| Compound | Symmetry | System | experiment | Theory | Result |
|---|---|---|---|---|---|
| Ta4FeCu3 intermetallic | No. 123 | cell parameters taken from Zr4FeCu3 | - | r2SCAN | average distance from each atom to its closest neighbor 2.804 Å; average first-shell bond length around the Ta site 2.929 Å |
| Mo6PtNi2 intermetallic | No. 164 | - | - | r2SCAN | mean density of states in a window of roughly ±0.2 eV centred on EF 1.040 states/eV per atom |
| In2AlP2As | P3m1 | +1.6% biaxial strain in the (0001) plane, other dimensions held | - | HSE06 | average distance from each atom to its closest neighbor 2.507 Å; shortest center-to-vertex distance in the P coordination polyhedron 2.369 Å; maximum distance from P to its first-shell neighbors 2.579 Å |
| Si4CSn3 | No. 8 | external pressure of 1.5 GPa | - | r2SCAN | maximum distance from C to its first-shell neighbors 2.191 Å; volumetric change -1.960 % |
| C2H5F6N2As | No. 14 | - | - | r²SCAN+D3(BJ) | heat of formation -1.21 eV/atom |
| CsMgF3 | Pm-3m | started as I4/mcm | - | HSE06 | heat of formation -3.28 eV/atom |
| europium copper arsenide EuCuAs | No. 109 | - | EuCuAs (hexagonal BeZrSi-type, P63/mmc): band gap = 0 eV (metallic, no gap) | HSE06 | computed bandgap energy 0.00 eV |
| D019 V3Sn | - | -1% equibiaxial strain in (0001) | unstrained V3Sn (Pm-3n): band gap = 0 eV (a metal, no gap) | r2SCAN | computed bandgap energy 0.00 eV |
| Pt3Rh3Al2 intermetallic | No. 47 | - | - | r2SCAN | ρ 13.86 g/cm3; average distance from each atom to its closest neighbor 2.699 Å; a 3.797 Å; lattice parameter b 3.842 Å; cell parameter along the c axis 7.782 Å; average distance from the Rh site to its 12 nearest neighbors 2.714 Å |
| SrEu4Ag5 | P4/mmm | - | - | PBEsol | ΘD (elastic) 172.4 K |
| C3BrN | P21/m | - | - | rev-vdW-DF2 | cell volume per atom 18.6 Å^3/atom |
| MoCr4Mg intermetallic | No. 216 | - | - | PBEsol | mean density of states in a window of roughly ±0.2 eV centred on EF 0.458 states/eV per atom; GH 97.45 GPa; VRH-averaged elastic modulus E 254.1 GPa; elastic stiffness constant C11 329.4 GPa; elastic stiffness constant C12 158.7 GPa; elastic stiffness constant C44 106.5 GPa |
| ordered Sr0.5Ca0.5O | No. 164 | P-3m1 site ordering, fraction of unlike pairs = 12% | - | PBEsol | cell volume per atom 15.0 Å^3/atom |
| WCoNi2Ge2 | P4mm | - | - | PBEsol | cell volume per atom 12.7 Å^3/atom |
| IrCo3 intermetallic | No. 221 | - | - | rMS-RPBEl | cell volume per atom 11.9 Å^3/atom |
| copper gallium germanide Cu8GaGe2 | No. 71 | cell parameters taken from Ni8GaGe2 | - | HSE06 | computed bandgap energy 0.00 eV |